DFT results

scandium indium nitride Sc3InN4 (space group R-3m) by PET-OMat-S+D3(BJ) (machine-learned potential) → V/N 11.6 Å³/atom
Gd-Zn compound GdZn (space group Pm-3m), (110) face, 7.7 Å film by PET-OMat-S (machine-learned potential) → surface energy per unit area 0.80 J/m²
molybdenum triselenide (space group P4/ncc) by PBE+D3(BJ) → formation energy from the elements -0.12 eV atom⁻¹
Ga2AlAs2Sb (space group Cm), (010) face, 8.4 Å film by hybrid DFT (HSE06) → theoretical bandgap energy 1.63 eV
PdPtTe4O10 (space group P-1), two-dimensional crystal, 1 layer by hybrid DFT (HSE06) → theoretical smallest valence-to-conduction band gap at the same k-point 1.583 eV
Sn4S5Te2Se (space group Cm) by PET-OMat-S (machine-learned potential) → formation energy from the elements -0.29 eV atom⁻¹
cadmium zinc selenide CdZn2Se3 (space group P63mc), neutral zinc vacancy (V_{Zn}) (site 2 of 2), 48-atom cell, from the pure elements by vdW-DF-cx (remark: doubtful: it includes the strain energy of another functional's geometry) → ΔE_f 3.06 eV
SnSi2Ge3 (space group Imm2), (010) face, 6.1 Å film, hydrogen-capped by DFT-PBEsol → electron affinity χ 3.33 eV
ruthenium germanide RuGe (space group Pm-3m), (110) face, 4.2 Å film by DFT (LDA) (remark: doubtful) → work function φ 4.99 eV
tetragonal perovskite strontium hafnate, (100) face, 5.8 Å film by DFT-PBEsol → ionisation energy 5.03 eV
tin platinum selenide Sn3PtSe8 (space group C2/m), two-dimensional crystal, 1 layer by rev-vdW-DF2 → formation energy from the elements -0.28 eV atom⁻¹
tungsten digermanide (space group I4/mmm), (001) face, 8.2 Å film by DFT-PBEsol → surface energy per unit area 1.77 J/m²
Cd3ZnO4 (space group C2/m) by PBE0 → theoretical smallest valence-to-conduction band gap at the same k-point 1.682 eV [measured: Cd3ZnO4 (alloy, Fm-3m): optical gap = 2.8 eV]
Cu3VSe3S (space group R3m) by DFT-PBE → m_e* 1.62 m_e
W3GeSi5 (space group Imm2), (010) surface, 19.5 Å film by DFT-PBE → surface energy per unit area 2.69 J/m²
SnCdSeTe (space group R3m) by DFT (r2SCAN) → a-axis lattice constant 4.296 Å, length of lattice vector c 20.78 Å